Simulation summary

crystal  space group  system  theory  result  expt.
HfNbO6Y  P-1  -  PBE  volume 12.2 Å³ per atom  -
Li2SrSnTe4  I-42m  -  r²SCAN+rVV10  energy of formation -1.00 eV per atom  -
CsO3V  Pbcm  -  PBE  volume 22.9 Å³ per atom  volume = 19.11 Å³/atom (diffraction)
AsMnNi  Pnma  -  PBE  largest atomic moment 3.20 μB; magnetisation 0.00 T; size of the spin polarisation at Fermi level 0.0 %; lead of parallel spins over the best other order -44.1 meV per magnetic atom  -
Cs2I5Li3  Immm  -  r²SCAN+rVV10  calculated band gap 4.01 eV  -
TiV3  P4/mmm  -  PBE  net moment 0.00 μB per atom  -
C2CaO6Zn  R-3  -  r²SCAN  net moment 0.00 μB per atom  -
Rb2SnF6  Fm-3m  -  r²SCAN+U  energy of formation -2.98 eV per atom  -
B3O6Sb  P1  -  PBE  density 1.34 g/cm³; energy above competing phases 25 meV/atom; cohesive energy 6.12 eV/atom  -
Ag2BKS3  Imm2  -  r²SCAN+rVV10  net moment 0.00 μB per atom  -
As2FeIrMn2  P-4m2  -  r²SCAN  density 9.16 g/cm³; cohesive energy 4.26 eV/atom; states at Fermi level 0.32 per eV per atom  -
Ti3Se4  P63/m  -  r²SCAN  density 5.03 g/cm³; energy above competing phases -30 meV/atom; cohesive energy 4.82 eV/atom; states at Fermi level 0.30 per eV per atom  -
BaMg(CO3)2  R-3m  -  HSE06  calculated band gap 6.03 eV  -
HfMnO3  R3c  -  r²SCAN+U  energy of formation -3.11 eV per atom  -
Cl4CoLi2  Imma  -  r²SCAN+rVV10  largest atomic moment 2.60 μB; magnetisation 0.00 T; lead of parallel spins over the best other order -3 meV per magnetic atom  Cl4CoLi2 (Cmmm): ordered moment = 2.1 μB (for Co, 1.5 K, zero-field neutron powder diffraction), saturation moment per atom = 0.34 μB (powder, in a saturating field, 2.5 K, SQUID magnetisation at 70 kOe)
Co3Fe2Lu  P6/mmm  -  PBE  density 9.27 g/cm³; energy above competing phases 16 meV/atom; cohesive energy 4.99 eV/atom; states at Fermi level 0.63 per eV per atom  -
LaNiO2  C2/m  -  r²SCAN+U  net moment 0.00 μB per atom  -
AlCa2FeO5  Ima2  -  r²SCAN+U  density 3.73 g/cm³; energy above competing phases -1 meV/atom  density = 3.77 g/cm³ (celite, 298 K)
As2CdMo2  R-3  -  r²SCAN+rVV10  density 7.41 g/cm³; cohesive energy 3.99 eV/atom; states at Fermi level 0.303 per eV per atom  -
CdO12V6Zn2  C2/c  -  r²SCAN+U  net moment 0.00 μB per atom  -
Cr2F5O  I-4m2  -  a test of r²SCAN+U's magnetic order (no splitting calculated)  mean altermagnetic splitting in HSE06 0.000 eV  -
F5Lu3SSe  P6_3mc  -  G0W0@r²SCAN (with r²SCAN's spin-orbit coupling added)  calculated least direct gap by G0W0 with spin-orbit coupling 3.96 eV; calculated excess of the least direct gap over the band gap by G0W0 with spin-orbit coupling 0.00 eV  -
O5STe  P2_1  -  r²SCAN+rVV10  calculated band gap 3.08 eV  -
Al2As2K2O7  Cm  -  r²SCAN+rVV10  bulk modulus 36 GPa  -
GeLi2S4Zn  Pc  -  HSE06  calculated band gap 3.89 eV  band gap = 3.49 eV (β, monoclinic)
alpha-cristobalite SiO2  P41212  -  G0W0@r²SCAN  least direct gap by G0W0 from r2SCAN 9.60 eV; excess of the least direct gap over the band gap by G0W0 from r2SCAN 0.00 eV  SiO2 (P42/mnm): optical gap = 8.75 eV (single crystal, 290 K, optical absorption threshold)
KBH4  F-43m  -  r²SCAN, harmonic  lowest optical phonon at Γ (negative if imaginary) by r2SCAN 198 cm⁻¹; highest phonon at Γ without the LO shift by r2SCAN 2375 cm⁻¹; lowest phonon among the waves that double the cell (negative if imaginary) by r2SCAN 47 cm⁻¹; most imaginary phonon (negative, or 0 if there is none) by r2SCAN 0 cm⁻¹; top of the phonon spectrum by r2SCAN 2401 cm⁻¹; mean phonon frequency by r2SCAN 956 cm⁻¹  KBH4 (Fm-3m): highest zone-centre phonon = 2312 cm⁻¹ (powder, 295 K, Raman)
Al4Co8Fe3Ti  R-3m  -  r²SCAN  largest atomic moment 2.97 μB; magnetisation 1.01 T; size of the spin polarisation at Fermi level 90 %; lead of parallel spins over the best other order 11 meV per magnetic atom  -
C2CaNNa  Cm  -  r²SCAN, fully quasi-harmonic  mean linear thermal expansion at 300 K in the full quasi-harmonic approximation by r2SCAN 16.1 10⁻⁶/K  -
CaMg2TeO6  R3  -  r²SCAN  volume 11.3 Å³ per atom  -
AgCaP  Pnma  gap: HSE06, wavelength: 589, thickness: 500  r²SCAN with independent particles and HSE06's gap, at 589 nm  refractive index at 589 nm 4.17; birefringence at 589 nm 0.854  -
CsGaO2  Cmce  -  HSE06  calculated least direct gap 4.91 eV  -